Simulation summary

We ran r2SCAN meta-GGA on Na2AgTiF8 in Cmmm and found that its separation of the two highest valence bands in the VBM spin channel is 0.44 eV.
When CsCuPaS4 in P2_1/m is calculated with r2SCAN+rVV10, the bare plasma frequency ωpl is 2.44 eV, the vF,rms is 6.91 ×10⁵ m/s, the product of resistivity and mean free path is 57.3 ×10⁻¹⁶ Ω m², the smallest principal plasma frequency is 0.07 eV, the largest intraband plasma frequency is 4.22 eV and the ρ × λ (best axis) is 19.1 ×10⁻¹⁶ Ω m².
We ran r2SCAN meta-GGA on Pd6In5Sn in Cmmm and found that its occupation n_5s per Sn atom is 1.3, its mean energy of the filled tin 5s states measured from the Fermi level is -7.97 eV, its occupation n_5p per Sn atom is 2.6 and its mean energy of the filled tin 5p states measured from the Fermi level is -4.05 eV.
We ran r2SCAN shifted to the HSE06 gap on LaCdSbO in P4/nmm and found that its refractive index perpendicular to the c axis at 589 nm is 3.97 and its nc(589 nm) is 3.77.
We ran r2SCAN meta-GGA on Ca2Fe5B4 in Fmmm and found that its log-log slope of magnetic moment versus volume is 2.47 and its inverse volume compressibility is 118 GPa.
We ran r2SCAN meta-GGA on Cu3Zn2Ga in Cmmm and found that its imaginary part of the interband dielectric function at 0.5 eV is 31, its imaginary part of the interband dielectric function at 0.75 eV is 13, its imaginary part of the interband dielectric function at 1 eV is 5.0, its imaginary part of the interband dielectric function at 1.25 eV is 6.0, its imaginary part of the interband dielectric function at 1.5 eV is 8.5 and its imaginary part of the interband dielectric function at 2 eV is 13.
We ran r2SCAN+rVV10 on C18H12N4O4 in P-1 and found that its occupation n_2p per C atom is 2.6, its VBM-referenced center of mass of the occupied C 2p partial DOS is -5.46 eV, its occupation n_1s per H atom is 0.7, its VBM-referenced center of mass of the occupied H 1s partial DOS is -5.67 eV, its occupation n_2p per O atom is 4.5 and its VBM-referenced center of mass of the occupied O 2p partial DOS is -5.19 eV.
In experiments on NbFeB (P-62m), the volume is 11.22 Å³/atom (diffraction). When NbFeB in Pnma is calculated with r2SCAN meta-GGA, the atomic volume is 11 A^3/atom.